DFT results

GGA-PBEsol predicts that SrAlGeH in P3m1, #156 (+2% biaxial strain parallel to (0001)) has a volume of 19 Å³ per atom. DFT-LDA predicts that PdZnF6 in R-3, #148 has a volume of 11 Å³ per atom. As measured, it has a volume of 12.10 Å³/atom (diffraction). PET-OMAD-S (machine-learned potential) gives GaAs (under 8 GPa pressure) a volume of 21 Å³ per atom. Experiment gives GaAs (F-43m) at ambient pressure a volume of 22.59 Å³/atom (diffraction). GGA-PBEsol predicts that hexagonal K3Sb has a volume of 42 Å³ per atom. In the lab, it shows a volume of 42.02 Å³/atom (diffraction). GGA-PBEsol gives zinc-blende ZnSe in F-43m (at 2 GPa) a volume of 22 Å³ per atom. Experimentally, ZnSe (F-43m) at ambient pressure has a volume of 22.76 Å³/atom (diffraction). GGA-PBEsol gives NaCl-type CaTe (under 8 GPa pressure) a volume of 27 Å³ per atom. In experiments on CaTe (Fm-3m) at ambient pressure, the volume is 31.93 Å³/atom (diffraction). SCAN predicts that NaNCO in R3m, #160 (under 2.5 GPa pressure) (remark: doubtful: the cell isn't fully relaxed) has a volume of 13 Å³ per atom. Experimentally, NaNCO (R3m) at ambient pressure has a volume of 13.93 Å³/atom (diffraction). PBE+D3(BJ) gives MgCdS2 in P3m1, #156 (+1.5% uniaxial deformation along [0001]) a volume of 24 Å³ per atom. GGA-PBE predicts that TiSiRu2 in P4/mmm, #123 has a volume of 14 Å³ per atom. PET-OMAD-S (machine-learned potential) gives ε-ZrH2 in I4/mmm, #139 (-3.6% uniaxial deformation along [100]) a volume of 9 Å³ per atom. In experiments on unstrained ZrH2 (I4/mmm), the volume is 9.09 Å³/atom (diffraction). DFT-LDA gives KSnP in P63mc, #186 a volume of 28 Å³ per atom. GGA-PBE gives wurtzite GaN in P63mc (-1% biaxial strain in the (0001) plane) a volume of 12 Å³ per atom. In experiments on unstrained GaN (P63mc), the volume is 11.52 Å³/atom (diffraction).